Calculated properties

* ZnHgSeTe (space group P3m1): PBE shear modulus (Hill average) 15.50 GPa, Young's modulus (Hill average) 41.23 GPa, elastic constant C11 57.68 GPa, elastic constant C12 31.20 GPa, elastic constant C13 26.84 GPa, elastic constant C33 81.90 GPa
* cubic BaSnO3 (space group Pm-3m): PBE shear modulus (Hill average) 88.78 GPa, Young's modulus (Hill average) 217.8 GPa, elastic constant C11 247.6 GPa, elastic constant C12 75.57 GPa, elastic constant C44 90.68 GPa [experiment: shear modulus 99.9 GPa (polycrystal, 95% dense, ultrasonic pulse-echo), Young's modulus 244 GPa (ceramic, 298 K, 95% dense)]
* BaTiS$_2$H$_2$ (space group #25): PET-OMat-S (machine-learned potential) shear modulus (Hill average) 43.48 GPa, Young's modulus (Hill average) 109.0 GPa
* SnSiO$_4$ (space group #7): LDA shear modulus (Hill average) 25.02 GPa, Young's modulus (Hill average) 60.50 GPa, Poisson's ratio (Hill average) 0.209, longitudinal speed of sound in a polycrystal 4.214 km/s, transverse speed of sound in a polycrystal 2.556 km/s
* Mn6ZnInC2 (space group P4/mmm): MACE-MPA-0 (machine-learned potential) shear modulus (Hill average) 83.99 GPa, Young's modulus (Hill average) 212.0 GPa, elastic constant C11 261.0 GPa, elastic constant C12 93.44 GPa, elastic constant C13 91.83 GPa, elastic constant C33 258.8 GPa
* Cs2LuTa2O8 (space group P4/mmm): SevenNet-0 (machine-learned potential) shear modulus (Hill average) 21.21 GPa, Young's modulus (Hill average) 56.52 GPa, elastic constant C11 176.0 GPa, elastic constant C12 8.19 GPa, elastic constant C13 27.85 GPa, elastic constant C33 65.97 GPa
* TiN (space group Fm-3m), on the lattice of TiC: MACE-MPA-0 (machine-learned potential) shear modulus (Hill average) 137.4 GPa, Young's modulus (Hill average) 336.0 GPa, elastic constant C11 411.7 GPa, elastic constant C12 97.41 GPa, elastic constant C44 125.6 GPa, Poisson's ratio (Hill average) 0.223 [experiment: unstrained TiN (Fm-3m): shear modulus 173 GPa (Brillouin scattering), Young's modulus 345 GPa, Poisson's ratio 0.19 (polycrystal, 298 K); unstrained TiN (cubic, Fm-3m): C11 625 GPa, C12 165 GPa, C44 170 GPa]
* Co$_5$Pd$_2$ (space group #12): MACE-MPA-0 (machine-learned potential) shear modulus (Hill average) 79.45 GPa, Young's modulus (Hill average) 208.3 GPa, Poisson's ratio (Hill average) 0.311, longitudinal speed of sound in a polycrystal 5.454 km/s, transverse speed of sound in a polycrystal 2.855 km/s, elastic Debye temperature 411.3 K
* YGaAlN3 (space group Cm): MACE-MPA-0 (machine-learned potential) shear modulus (Hill average) 64.81 GPa, Young's modulus (Hill average) 169.8 GPa, Poisson's ratio (Hill average) 0.310, longitudinal speed of sound in a polycrystal 6.979 km/s, transverse speed of sound in a polycrystal 3.661 km/s, elastic Debye temperature 518.1 K
* WCo$_3$Si$_8$ (space group #65): GFN1-xTB (tight binding) (remark: doubtful: it relaxed to a cell whose proportions differ from the given one's by over 8%) shear modulus (Hill average) 30.96 GPa, Young's modulus (Hill average) 87.21 GPa
* cubic perovskite lead hafnate: r2SCAN shear modulus (Hill average) 93.83 GPa, Young's modulus (Hill average) 239.6 GPa, elastic constant C11 348.0 GPa, elastic constant C12 94.25 GPa, elastic constant C44 76.53 GPa
* ScCu$_2$InO$_4$ (space group #12): SevenNet-l3i5 (machine-learned potential) shear modulus (Hill average) 36.50 GPa, Young's modulus (Hill average) 99.75 GPa, Poisson's ratio (Hill average) 0.366, longitudinal speed of sound in a polycrystal 5.691 km/s, transverse speed of sound in a polycrystal 2.613 km/s, elastic Debye temperature 367.0 K
* open-framework silicon (Si24): PBEsol (remark: doubtful) shear modulus (Hill average) 46.38 GPa, Young's modulus (Hill average) 117.0 GPa, Poisson's ratio (Hill average) 0.261, Vickers hardness (empirical estimate) 7.004 GPa, longitudinal speed of sound in a polycrystal 8.144 km/s, transverse speed of sound in a polycrystal 4.631 km/s [experiment: Si (Fd-3m): shear modulus 66.6 GPa (isotropic aggregate from single-crystal elastic data), Young's modulus 160 GPa (roughly), longitudinal speed of sound 9.04 km/s; Si (cubic, Fd-3m): Knoop hardness 1150 kgf/mm² (298 K); Si (diamond cubic, Fd-3m): Poisson's ratio 0.28 (300 K, (100) orientation); Si (diamond, Fd-3m): transverse speed of sound 5845 m/s (298 K)]
* SrBaZr2O6 (space group I-42m): rigid-ion Morse (force field) shear modulus (Hill average) 97.78 GPa, Young's modulus (Hill average) 243.2 GPa, elastic constant C11 252.7 GPa, elastic constant C12 99.58 GPa, elastic constant C13 87.89 GPa, elastic constant C33 387.5 GPa
* InAlSe$_3$ (space group #12): MACE-MPA-0 (machine-learned potential) shear modulus (Hill average) 17.22 GPa, Young's modulus (Hill average) 45.87 GPa
* NaAg$_3$Cl$_4$ (space group #215): PET-OMat-S (machine-learned potential) shear modulus (Hill average) 3.46 GPa, Young's modulus (Hill average) 9.94 GPa, elastic constant C11 28.31 GPa, elastic constant C12 24.74 GPa, elastic constant C44 5.38 GPa
* orthorhombic perovskite magnesium metagermanate: PBEsol shear modulus (Hill average) 117.0 GPa, Young's modulus (Hill average) 293.9 GPa, Poisson's ratio (Hill average) 0.256, longitudinal speed of sound in a polycrystal 8.283 km/s, transverse speed of sound in a polycrystal 4.742 km/s [experiment: MgGeO3 (ilmenite structure, R-3): longitudinal speed of sound 7.97 km/s (polycrystal), transverse speed of sound 4.21 km/s (polycrystal)]
* WMoN$_2$ (space group #12): MACE-MPA-0 (machine-learned potential) shear modulus (Hill average) 221.9 GPa, Young's modulus (Hill average) 571.0 GPa
* Ge$_3$As$_4$ (space group #215): PBEsol shear modulus (Hill average) 31.56 GPa, Young's modulus (Hill average) 79.73 GPa, elastic constant C11 87.66 GPa, elastic constant C12 40.42 GPa, elastic constant C44 38.31 GPa, Poisson's ratio (Hill average) 0.263
* Ti$_2$CuAl (space group #123): PET-OMAD-S (machine-learned potential) shear modulus (Hill average) 45.88 GPa, Young's modulus (Hill average) 121.1 GPa, elastic constant C11 140.8 GPa, elastic constant C12 81.34 GPa, elastic constant C13 104.8 GPa, elastic constant C33 158.0 GPa
* hexagonal cadmium telluride, relaxed from Cmc2_1: LDA shear modulus (Hill average) 14.78 GPa, Young's modulus (Hill average) 40.06 GPa, elastic constant C11 66.97 GPa, elastic constant C12 38.42 GPa, elastic constant C13 31.45 GPa [experiment: CdTe (F-43m): shear modulus 14.2 GPa, Young's modulus 36.5 GPa]
* ZrTi$_2$VSi$_4$ (space group #47): PET-OMAD-S (machine-learned potential) shear modulus (Hill average) 50.51 GPa, Young's modulus (Hill average) 134.8 GPa, Poisson's ratio (Hill average) 0.334, longitudinal speed of sound in a polycrystal 6.380 km/s, transverse speed of sound in a polycrystal 3.183 km/s, elastic Debye temperature 435.2 K
* NaLiTa2O6 (space group R32): MACE-MPA-0 (machine-learned potential) shear modulus (Hill average) 85.79 GPa, Young's modulus (Hill average) 213.8 GPa, elastic constant C11 264.4 GPa, elastic constant C12 56.00 GPa, elastic constant C13 92.31 GPa, elastic constant C33 256.1 GPa
* h-boron nitride, starting from the P63/mmc structure: LDA shear modulus (Hill average) 95.67 GPa, Young's modulus (Hill average) 234.7 GPa, energy relative to the P-6m2 structure 2.14 meV/atom [experiment: Young's modulus 33.73 GPa (α, ceramic, 298 K, hot-pressed, perpendicular to pressing direction); BN (cubic, F-43m): shear modulus 409 GPa]
* Sc$_4$C$_3$ (space group #166): PET-OMat-S (machine-learned potential) shear modulus (Hill average) 40.42 GPa, Young's modulus (Hill average) 108.8 GPa, elastic constant C11 168.9 GPa, elastic constant C12 102.7 GPa, elastic constant C13 85.40 GPa, elastic constant C33 174.4 GPa
* Mg$_2$GeSiO$_6$ (space group #146): rigid-ion Morse (force field) shear modulus (Hill average) 88.35 GPa, Young's modulus (Hill average) 230.1 GPa, elastic constant C11 382.3 GPa, elastic constant C12 158.6 GPa, elastic constant C13 88.74 GPa, elastic constant C33 327.3 GPa
* BeCo3O4 (space group I-42m): PET-OMat-S (machine-learned potential) (remark: not the ground state) shear modulus (Hill average) 56.30 GPa, Young's modulus (Hill average) 148.4 GPa, elastic constant C11 185.7 GPa, elastic constant C12 106.5 GPa, elastic constant C13 118.0 GPa, elastic constant C33 167.4 GPa
* In2GaSb3 (space group P3m1): PET-OMAD-S (machine-learned potential) shear modulus (Hill average) 21.95 GPa, Young's modulus (Hill average) 56.33 GPa, elastic constant C11 75.53 GPa, elastic constant C12 27.82 GPa, elastic constant C13 24.88 GPa, elastic constant C33 83.83 GPa
* HfZrSe$_4$ (space group #11): SevenNet-l3i5 (machine-learned potential) shear modulus (Hill average) 25.74 GPa, Young's modulus (Hill average) 68.23 GPa, Poisson's ratio (Hill average) 0.325, longitudinal speed of sound in a polycrystal 3.786 km/s, transverse speed of sound in a polycrystal 1.927 km/s, elastic Debye temperature 224.8 K
* Ge$_3$S$_5$Se (space group #156), lattice parameters set to Sn$_3$S$_5$Se values: PBE+D3(BJ) shear modulus (Hill average) 11.45 GPa, Young's modulus (Hill average) 26.21 GPa, elastic constant C11 64.78 GPa, elastic constant C12 19.74 GPa, elastic constant C13 2.48 GPa
* Ti$_2$N$_2$IBr (space group #25): PBE+D3(BJ) (remark: doubtful) shear modulus (Hill average) 33.17 GPa, Young's modulus (Hill average) 80.42 GPa, Poisson's ratio (Hill average) 0.212
* B$_4$PAsSb$_2$ (space group #8): PET-OMAD-S (machine-learned potential) shear modulus (Hill average) 90.74 GPa, Young's modulus (Hill average) 218.3 GPa, Poisson's ratio (Hill average) 0.203, Vickers hardness (empirical estimate) 13.70 GPa, longitudinal speed of sound in a polycrystal 6.684 km/s, transverse speed of sound in a polycrystal 4.081 km/s